Calculated properties

MACE-MPA-0 (machine-learned potential) gives Sr$_2$ScNbO$_6$ (space group Amm2) (-3% biaxial strain in the (010) plane) a strain energy of 20.73 meV atom⁻¹ and a mean biaxial stress (tension positive) of -8.247 GPa.

DFT (PBE) gives ordered Ta$_{0.4}$Nb$_{0.6}$P (space group Amm2) an average DOS within approximately ±0.2 eV of the Fermi level of 0.196 states/eV per atom.

PBE+D3(BJ) gives ordered W$_{0.5}$Mo$_{0.5}$Se$_2$ (space group P$\bar{6}$m2) (-2.25% uniaxial strain along [0001]) a computed band gap E$_g$ of 0.66 eV. Experimentally, W0.5Mo0.5Se2 (monolayer, P63/mmc) has an optical gap of 1.65 eV (monolayer, 12 K, photoluminescence).

DFT (PBEsol) gives ordered Ta$_5$Ge$_{1.5}$Si$_{1.5}$ (space group Fmm2) (+2.4% uniaxial strain along [100], other dimensions held) a computed band gap E$_g$ of 0.00 eV.

PET-OMat-S (machine-learned potential) gives ordered Ge$_{0.4}$Si$_{0.6}$ (space group R3m) a ΔE$_f$ of 0.02 eV per atom.

DFT (PBEsol) gives Li$_7$TaO$_6$ (space group R3) (+1.5% uniaxial strain along [1-100], other dimensions held) a hole effective mass (harmonic mean over directions) of 1.138 m_0, a strain energy of 0.748 meV atom⁻¹ and a uniaxial stress σ (positive in tension) of 2.367 GPa.

LDA+U gives layered LiTiO$_2$ an average DOS within approximately ±0.2 eV of the Fermi level of 0.392 states/eV per atom and a mean Fermi velocity ⟨v$_F$⟩ of 3.890 10⁵ m/s.

DFT-LDA gives ordered Sn$_{0.5}$Ge$_{0.5}$S (space group P4/mmm) a mean atomic volume of 20.9 Å^3/atom.

optB86b-vdW gives LaYAl$_2$O$_6$ (space group I$\bar{4}$2m) (-3% uniaxial strain along [001]) a CBM effective mass of 0.66 m_0.

TPSS predicts that Zr$_2$NbN$_3$ (space group Cmcm) (remark: doubtful: it includes the strain energy of another functional's geometry) has an energy relative to the ordered I4/mmm structure of 3.388 meV atom⁻¹.

PBE+D3(BJ) gives VOF$_3$ (space group Pnc2) (+1.5% biaxial strain in the (100) plane) a mean atomic volume of 14.2 Å^3/atom. In experiments on unstrained VOF3 (P21/c), the volume is 13.02 Å³/atom (183 K, diffraction).

DFT (PBE) predicts that MnCuAl$_2$ (space group P4/mmm) has an average DOS within approximately ±0.2 eV of the Fermi level of 0.412 states/eV per atom, a mean Fermi velocity ⟨v$_F$⟩ of 4.568 10⁵ m/s, a near-E$_F$ spin polarization of -2.68 % and a largest atomic spin magnetic moment of 2.216 μB.